MgSO4 [Pnma] / r2SCAN meta-GGA / net moment 0.00 μB/atom
Au3P2 [R-3m], (11-20) surface / r2SCAN meta-GGA / surface energy 0.92 J/m2
LaAgO₂ [R3̄m, No. 166] / r2SCAN meta-GGA / density 5.95 g/cm³ / cohesive energy 5.49 eV/atom
BP [P3m1] / r2SCAN meta-GGA / bulk modulus 170 GPa; vs experimental value: BP (zinc blende, F-43m): bulk modulus 173 GPa (elastic measurements)
Yb₂Pd₂Cd [P4/mbm, No. 127] / r2SCAN meta-GGA (remark: the magnetic order is undecided) / net moment 0.00 μB/atom
CeThN2 [R-3m], (10-14) surface / DFT (PBE) / work function 1.86 eV
Li3BaInO4 [P42/m] / r2SCAN meta-GGA / volume 12.8 Å³/atom
LuOAt [P4/nmm, No. 129] / HSE06+D3 / volume 22.8 Å³/atom
Li₃AgO₂ [Iba2, No. 45] / r2SCAN meta-GGA / net moment 0.00 μB/atom
MgRh2Ir2Be2 [I4/mmm], (001) surface / PET-MAD, on a structure that it relaxed and DFT didn't / adsorption energy of N by a learned potential, which relaxed the structure -1.33 eV / adsorption energy of O by a learned potential, which relaxed the structure -2.25 eV / adsorption energy of N less that of O by a learned potential, which relaxed the structure 0.92 eV
KLaF₄ [P4/mmm, No. 123], element: F, temperature: 800, vacancies: 0 / PET-MAD corrected by r2SCAN, by classical dynamics (remark: the mean slope of a curved Arrhenius plot) / activation energy of F's diffusion in the perfect crystal, in dynamics under a potential corrected by DFT 0.52 eV
Os(0001) (ε = +1.5%, T = 75 °C, p = 100 Pa) / VASP (RPBE) / lowest exchange energy with the second layer 0.00 eV / barrier of O + H 1.52 eV / barrier of OH + H 1.00 eV / log10 of the cleaning time in seconds 8.31
H in Mo with 220 ppm Rh at 100 °C / DFT (PBE) / migration barrier 0.119 eV / trap's binding energy 0.254 eV
Pt-covered Os(0001) strained by −2% at a temperature of 100 °C and a pressure of 1000 Pa / RPBE / lowest exchange energy with the second layer 1.21 eV / barrier of O + H 0.77 eV / barrier of OH + H 0.32 eV
LiZn₂GaO₄ [Pmn2₁, No. 31] / r2SCAN meta-GGA / density 5.00 g/cm³ / energy above competing phases 1 meV/atom / cohesive energy 4.27 eV/atom
YbRhGe [Pnma, No. 62] / r2SCAN meta-GGA / net moment 0.00 μB/atom
La₄Cu₄O₄Se₃S [P4mm, No. 99] / r2SCAN meta-GGA / density 6.65 g/cm³ / energy above competing phases 0 meV/atom / cohesive energy 5.56 eV/atom
ThIr₂Si₂ [I4/mmm, No. 139], (112) surface / r2SCAN meta-GGA / work function 4.03 eV
TlCaI₃ [Cmcm, No. 63], (021) surface / r2SCAN+rVV10 / surface energy 0.26 J/m2
Ni₇Ga₇C [P1̄, No. 2], nonmagnetic calculation / r2SCAN meta-GGA / energy of formation -0.15 eV/atom
H₃C–Si–Si–NH₂ surface dimer under +2% strain / DFT (PBE) / strain and crowding energy 0.19 eV per dimer / ionisation energy 3.64 eV
threefold F beside Al in polar HfO2 at Δμ(O) = −3.3 eV / our DFT code (r2SCAN, Freysoldt) (remark: Fermi level 2 eV below the conduction edge) / formation energy -0.0380 eV
NaAgSc2O4 [P63/mmc] / r2SCAN meta-GGA / energy of formation -2.81 eV/atom
CaYAlO₄ [I4mm, No. 107] / r2SCAN meta-GGA / volume 11.2 Å³/atom